| compound | space group | case | functional | remark | result | experiment |
|---|---|---|---|---|---|---|
| BaCu2Ga | R-3m | (11-20) surface, 6.5 Å film | r²SCAN+D3(BJ) | - | D(E) averaged from about 0.2 eV below to about 0.2 eV above E<sub>F</sub> 0.754 states/eV per atom | - |
| ZrRuP | P31m | Cu substituting for Ru, 1 in 9 | PBE | - | D(E) averaged from about 0.4 eV below to about 0.4 eV above E<sub>F</sub> 0.510 states/eV per atom | - |
| Zr<sub>10</sub>AlGaSn<sub>6</sub> | P-31m | Hf replacing Zr (site 2 of 3), 10% Hf | r²SCAN+rVV10 | - | D(E) averaged from about 0.4 eV below to about 0.4 eV above E<sub>F</sub> 0.565 states/eV per atom | - |
| Cd<sub>6</sub>Se<sub>3</sub>Te<sub>2</sub>S | Cm | - | Stillinger-Weber (force field) | - | G<sub>Hill</sub> 27.29 GPa; modulus of elasticity (Hill average) 69.28 GPa; frequency of the highest optical mode at Γ in the computed cell 343.1 cm⁻¹; alloy formation enthalpy from the R3m parent compounds Cd<sub>2</sub>SeTe and Cd<sub>2</sub>SeS 1.178 meV atom⁻¹ | - |
| Sn<sub>2</sub>GeSiO<sub>8</sub> | Pmmm | Bi replacing Sn (site 2 of 2), 1 in 8 | PBEsol+D3(BJ) | doubtful | total spin moment m<sub>s</sub> of the cell 0.095 μB; largest on-site spin moment 0.017 μB | - |
| HfTaSe4 | - | Bi substituting for Se (next to 2 Hf and 1 Ta) in a sheet, 6.25% Bi | PBE | - | out-of-plane distance between the outermost atoms 3.759 Å; avg. dopant–NN distance (3 neighbors) 2.996 Å; ΔA<sub>atom</sub>/A<sub>atom</sub> 0.292 % | - |
| BN | P-6m2 | - | optB88-vdW | - | atomic volume 8.8 Å³ per atom | BN (F-43m): volume 5.91 Å³/atom (diffraction) |
| PbSe | - | nanosheet | optB88-vdW | - | VBM depth below vacuum 4.64 eV | - |
| Ni<sub>2</sub>AlSb(110) surface | Pmm2 | 7.2 Å film | PBE | - | calculated bandgap energy 0.00 eV | - |
| low cristobalite (SiO<sub>2</sub>) | - | neutral Si vacancy defect, 24-atom cell | PBE | - | total spin moment m<sub>s</sub> of the cell 3.999 μB; largest on-site spin moment 0.761 μB | - |
| Bi<sub>2</sub>Sb<sub>2</sub>SeTe<sub>5</sub> | - | neutral Te vacancy defect (next to 2 Bi and 1 Sb) in a sheet, 20-atom cell, from the pure elements | PBEsol | - | E<sub>form</sub> 1.18 eV | - |
| Ca2Be4AsP3 | Cm | - | PBE | - | reciprocal of the direction-averaged inverse hole effective mass 0.257 m_e; G<sub>Hill</sub> 56.17 GPa; modulus of elasticity (Hill average) 136.1 GPa; frequency of the highest optical mode at Γ in the computed cell 526.6 cm⁻¹; alloy formation enthalpy from the P-3m1 parent compounds CaBe<sub>2</sub>P<sub>2</sub> and CaBe<sub>2</sub>As<sub>2</sub> 3.908 meV atom⁻¹; Poisson's ratio from the Hill-averaged bulk and shear moduli 0.212 | - |